Computed values

We ran r2SCAN on Mg31Pd2Zr15O64 in Pm and found that its net magnetization is 0.00 μB per atom. When Ta2Se in P4/ncc is calculated with r²SCAN+rVV10, the mean atomic volume is 19.6 Å^3/atom. Measurements on Ta2Se (P4/nmm) find a volume of 18.67 Å³/atom (diffraction). When Na2O2 in P-62m is calculated with r2SCAN, the theoretical energy gap is 2.50 eV. We ran an optimally tuned hybrid (PBE-based) on Cd2Sb3I in C2/c and found that its tuned amount of Fock exchange in the short range is 25.9 % and its WF spread Ω for the orbital used to tune the hybrid is 5.50 Å². We ran r²SCAN+rVV10 on a neutral Te vacancy in KYTe2 in R-3m (Te-rich) and found that its formation energy is 4.48 eV. When Ca2Hg2N in R-3m is calculated with r²SCAN+rVV10, the G is 20 GPa and the E is 52 GPa. When ThPd3 in R-3m is calculated with r2SCAN, the compression modulus is 149 GPa. When Bi3SnO7 in C2221 is calculated with r²SCAN+rVV10, the net magnetization is 0.00 μB per atom. When Na on Cd's site in Cd3Zn2TeSe4 in Imm2 is calculated with the study of a defect (r²SCAN+rVV10, along one configuration coordinate), the Huang–Rhys parameter S of the defect center is 20.5 and the width of the acceptor-related luminescence band at room temperature is 0.31 eV. When Bi4B6O15 in C2/c is calculated with r2SCAN, the G is 66 GPa and the E is 170 GPa. When Bi2Te3-type In2Te3 is calculated with r²SCAN+rVV10, the theoretical energy gap is 0.00 eV. Experiment gives In2Te3 (sphalerite, high-temperature, F-43m) a band gap of 1.0 eV (298 K, approximate). When CaPt8Zn23 in P4/mmm is calculated with PBEsol, the mean atomic volume is 14.1 Å^3/atom. When Mg6Nb5O17(PO4) in P1 is calculated with r²SCANh, the mean atomic volume is 12.4 Å^3/atom. We ran r²SCAN+rVV10 on ordered In0.5Ga0.5Te in Pnma and found that its compression modulus is 24 GPa. We ran HSE06 on ordered Ba0.5Sr0.25Ca0.25Cl2 in I4/mmm and found that its theoretical minimum direct band gap is 6.26 eV. We ran r²SCAN+rVV10 on BeSnN2 in P3m1 and found that its E_f is -0.31 eV atom⁻¹. We ran r2SCAN on ordered AgIn0.5Al0.5O2 in P-3m1 and found that its E_f is -1.62 eV atom⁻¹. When the (100) surface of rock-salt TiN in Fm-3m (slab: large) is calculated with r2SCAN, the energy of fluorine adsorption with the regularized-restored SCAN (r²SCAN) functional is -1.66 eV. When Fe2O(NO3)4 in C2/c is calculated with r²SCAN+U+rVV10, the calculated density is 2.62 g/cm³ and the energy above the lowest-energy combination of other phases is 39 meV per atom. When Ca2Be(SeO4)F4 in I-4m2 (ion: Mn2+) is calculated with a hybrid's calculation of manganese's light (HSE06 ΔSCF on r²SCAN+U's structure, scaled to measurement), the photon energy of Mn(II) emission is 2.58 eV. We ran r2SCAN on YScS3 in Pnma and found that its net magnetization is 0.00 μB per atom. When Ta7V12WS38(0001) surface in P3 is calculated with r2SCAN (remark: on the W side of (0001), next to W), the dissociative adsorption barrier of gas-phase CH4 (r2SCAN) is 0.19 eV, the activation barrier E_a for CH4(ads) dissociation calculated with the r2SCAN functional is 0.54 eV, the E_TS for CH4 dissociation in r2SCAN is 0.19 eV and the DFT-r2SCAN energy of side-by-side CH4 dissociation products is -0.72 eV. When Co2AlGe in Pmma is calculated with r2SCAN, the net magnetization is 0.34 μB per atom. We ran HSE06 on LiLu2CuSe4 in Pm and found that its theoretical energy gap is 2.32 eV.